NaMgF3 (space group Pnma), +2.25% isotropic strain within the (001) plane / DFT-PBEsol / volume 12 Å³ per atom [measured: unstrained NaMgF3 (Pnma): volume = 11.16 Å³/atom (75 K, diffraction)]
Li2LuCl5 (space group I4/m) / DFT (LDA) / volume 21 Å³ per atom
K2NiF4 (space group I4/mmm) / DFT-r2SCAN / volume 15 Å³ per atom [measured: volume = 15.06 Å³/atom (diffraction)]
Al3In (space group I4/mmm), -1% biaxial strain in the (001) plane / DFT-PBEsol (remark: doubtful: the k-mesh, or the interpolation on it, may be too coarse) / volume 18 Å³ per atom
SrPbHf2Se6 (space group Amm2) / MACE-MPA-0 (machine-learned potential) / volume 27 Å³ per atom
Nb2O5 (space group Pbam), -0.75% biaxial strain in the (010) plane / PET-OMat-S (machine-learned potential) / volume 18 Å³ per atom [measured: unstrained Nb2O5 (C2/c): volume = 11.91 Å³/atom (diffraction)]
cubic perovskite KMgF3, +3.6% isotropic strain within the (001) plane / PBEsol+D3(BJ) / volume 13 Å³ per atom [measured: unstrained KMgF3 (Pm-3m): volume = 12.70 Å³/atom (diffraction)]
Sr2Co2O5 (space group P4/mmm) / SevenNet-l3i5 (machine-learned potential) / volume 13 Å³ per atom [measured: Sr2Co2O5 (Ima2): volume = 13.36 Å³/atom (diffraction)]
GaB2P3 (space group Cmc2_1), +1.2% isotropic strain within the (100) plane / DFT-PBEsol / volume 14 Å³ per atom
PbSc2ZrO6 (space group I-42m) / DFT-PBEsol / volume 12 Å³ per atom
ordered GaTe0.5S0.5 (space group R-3m) / PET-OMat-S (machine-learned potential) / volume 22 Å³ per atom
Pb6ZnS7 (space group R-3m) / MACE-MPA-0 (machine-learned potential) / volume 26 Å³ per atom